First-principles data

DFT-PBE predicts that a monoclinic PdPtTe$_{2}$(001) slab [C2/m] (film 20.3 angstroms in thickness) has a work function of 4.8 eV.

DFT (r2SCAN) gives a fluorite-type cobalt disilicide(111) slab [Fm$\bar{3}$m] (film 12.3 angstroms in thickness) a work function of 5.2 eV. When CoSi2 (Fm-3m) is measured, the work function is 4.4 eV.

DFT-PBEsol gives an atomically thin sheet of titanium(IV) selenide a work function of 5.5 eV.

DFT (r2SCAN) predicts that a monoclinic cobalt monogermanide(100) slab [C2/m] (film 11.4 angstroms in thickness) has a work function of 4.5 eV.

DFT-PBE predicts that the (11-20) surface of delta-WN [P-6m2] (7.1 Å film) has a work function of 4.3 eV. Measurements on WN (phase not stated) find a work function of 5 eV (capacitor top electrode material).

DFT-PBE gives a tetragonal platinum dibismuthide(100) slab [I4/mmm] (film 8.5 angstroms in thickness) a work function of 4.4 eV.

rev-vdW-DF2 predicts that an atomically thin sheet of 2H graphite (carbon) (2 layers thick) has a work function of 4.5 eV. In the lab, C (graphene, P63/mmc) shows a work function of 4.39 eV (monolayer, threshold X-PEEM).

DFT-PBEsol gives a rhombohedral Li$_{6}$AgZn(10$\bar{1}$0) slab [R$\bar{3}$m] (film 3.9 angstroms in thickness) a work function of 2.7 eV.